First-principles data

According to optB88-vdW, PtTiS3Se (P3m1) has a V/N of 19.9 Å³/atom. At the DFT-LDA level, BiAgF4 (P4/mmm) shows a conduction-band effective mass of 0.47 mₑ. At the HISS level, AlP2 (P6/mmm) shows an average electron speed at the Fermi level of 14.34 10⁵ m/s. At the DFT-LDA level, Sc2O2Te (P-3m1) shows a N(E) within ~0.2 eV of E_F of 0.145 states/eV per atom. According to HISS, GeSi3 (P2/m) (-0.5% (010) biaxial strain) has a V/N of 20.3 Å³/atom. At the HSE level, half-Heusler SnAuSc (F-43m) shows a theoretical band gap of 0.31 eV. According to r²SCAN, Al2In5As4P3 (R3m) (+6.75% shear deformation between [1-100] and [0001]) has a strain-induced change in total energy of 11.41 meV per atom and a shearing stress of 2.141 GPa. According to PET-OMAD-S (machine-learned potential), Ga4InN2As3 (R3m) has a minimum optical phonon frequency ω_min at the Γ point (imaginary modes negative) of 25.26 cm^-1. According to SevenNet-l3i5+D3(BJ) (machine-learned potential), stannite-type SnHgCu2Se4 (uniaxially strained by +1.5% along [110], zero transverse strain) (remark: without LO-TO splitting) has a highest phonon wavenumber at q = 0 (without LO–TO splitting) of 218 cm^-1. At the r²SCAN level, InTi2Hf3 (Cmmm) shows a V/N of 20.4 Å³/atom. According to r²SCAN, Mg2Cu3S4Te (R3m) has a minimum optical phonon frequency ω_min at the Γ point (imaginary modes negative) of 17.57 cm^-1. At the PET-OMAD-S (machine-learned potential) level, KLaSrSSe2 (Cmcm) shows a formation energy per atom of -1.61 eV atom⁻¹. According to HSE, HfTaN (P4/nmm) has a N(E) within ~0.4 eV of E_F of 0.334 states/eV per atom. At the HISS level, Al3BN2P2 (P-4m2) shows a theoretical E_g^dir of 1.534 eV, a G_VRH of 110.7 GPa, a Hill-averaged Young's modulus of 272.0 GPa, an elastic stiffness c11 of 340.2 GPa, an elastic stiffness c12 of 44.78 GPa and an elastic stiffness c13 of 123.5 GPa. According to rev-vdW-DF2, AgLaSb (P-6m2) has a formation energy per atom of -0.74 eV atom⁻¹. According to HSE, diamond (C) (+2.25% shear deformation between [001] and [110]) (remark: without LO-TO splitting) has a highest phonon wavenumber at q = 0 (without LO–TO splitting) of 1401 cm^-1. When unstrained C (diamond, Fd-3m) is measured, the highest zone-centre phonon is 1332 cm⁻¹ (single crystal, T2g, Raman). At the HSE level, MgRb2H4 (I4/mmm) (remark: doubtful: it includes the strain energy of another functional's geometry) shows a formation energy per atom of -0.26 eV atom⁻¹. At the r²SCAN level, Sc4Ni3PtSb4 (P-43m) shows a V/N of 19.5 Å³/atom. At the optPBE-vdW level, In3Zr6CAs2 (Cm) shows a N(E) within ~0.4 eV of E_F of 0.536 states/eV per atom and an E_mix (ref. Zr2InAs and Zr2InC, both R3m) of 38.56 meV per atom. According to HSE, CsRbSbF5 (Amm2) has a theoretical E_g^dir of 6.183 eV. According to GGA-PBEsol, PtPdMg2Sr2Si4 (C222) (+2.25% (100) biaxial strain) (remark: without LO-TO splitting) has a highest phonon wavenumber at q = 0 (without LO–TO splitting) of 371 cm^-1. At the GGA-PBEsol level, LaS2 (Pma2) shows a V/N of 22.0 Å³/atom. Measurements on LaS2 (Pnma) find a volume of 22.93 Å³/atom (diffraction). At the HSE level, Al2CO (I-42d) (remark: doubtful: it includes the strain energy of another functional's geometry) shows an energy relative to the R-3m phase of 22.95 meV per atom. According to r2SCAN+SOC, ZnHfZr (I4mm) (in the unit cell of ZrTiZn) has a theoretical band gap of 0.00 eV. According to GW (G₀W₀@r2SCAN), OII-HfO2 (+2.4% (001) biaxial strain) has a theoretical E_g^dir of 4.954 eV. When unstrained HfO2 (monoclinic, P21/c) is measured, the smallest direct gap is 5.61 eV (powder, 300 K, diffuse reflectance). According to GGA-PBEsol, RuPdSi (F-43m) has a minimum optical phonon frequency ω_min at the Γ point (imaginary modes negative) of 223.0 cm^-1, an electron-phonon coupling constant λ of 0.327 and a mean free path of electrons at 300 K of 9.102 nm. At the GGA-PBEsol level, LiAlSn2O6 (R3) shows a conduction-band effective mass of 0.32 mₑ. At the TM level, InMg (P4/mmm) shows a theoretical band gap of 0.00 eV. According to HSE, Ag2AcBS4 (I222) (uniaxially strained by -3.6% along [100], zero transverse strain) has a theoretical E_g^dir of 1.475 eV. At the PET-OMAD-S (machine-learned potential) level, CdCa4Ba (P4/mmm) (under biaxial strain of +3% in the (001) plane, other dimensions fixed) shows a strain-induced change in total energy of 8.520 meV per atom and an average in-plane stress (σ_xx + σ_yy)/2 (tensile > 0) of 1.126 GPa. At the PBEsol+DMFT level, RuMgO4F (C2/m) shows a theoretical band gap of 0.00 eV. At the r²SCAN level, Sr3CaS4 (Pm-3m) shows a conduction-band effective mass of 0.42 mₑ.